Computed values

1. AgAlSe2 (P-4m2): PBEsol+D3(BJ) computed smallest direct gap 0.688 eV; vs expt.: AgAlSe2 (I-42d): band gap = 2.55 eV
2. Ag5BrI4 (I4/mmm), biaxially strained by +2% in the (110) plane, cell otherwise fixed: DFT-r2SCAN computed smallest direct gap 2.657 eV
3. Sn2PbSiO8 (Cmmm): DFT (LDA) computed smallest direct gap 0.588 eV
4. HfTiZr2O8 (Imm2): DFT-r2SCAN computed smallest direct gap 3.098 eV
5. AlGaAsSb (Pmc2_1): DD-r2SCANH computed smallest direct gap 0.917 eV
6. V2RbCsN4 (F-43m), +2% axial strain along [110] at fixed cross-section: DFT (LDA) computed smallest direct gap 0.519 eV
7. Ge2As2Te5 (P-3m1), -0.75% uniaxial strain along [11-20]: DFT-HSE06 computed smallest direct gap 0.617 eV
8. SnSc2PbO6 (R3): HISS computed smallest direct gap 4.180 eV
9. CuAu2FrSe2 (C2/m), +2% [010] uniaxial strain: DFT-PBEsol computed smallest direct gap 1.274 eV
10. Hg4SSe2Te (Pmm2), in the Cd4SSe2Te lattice: r2SCAN0 computed smallest direct gap 0.687 eV
11. Ga2STe2 (Imm2), under 2 GPa: DFT (LDA) computed smallest direct gap 1.109 eV
12. chalcostibite CuSbS2, under 8 GPa: DFT-HSE06 computed smallest direct gap 1.956 eV; vs expt.: CuSbS2 (Pnma) at ambient pressure: smallest direct gap = 1.6 eV (300 K, optical absorption)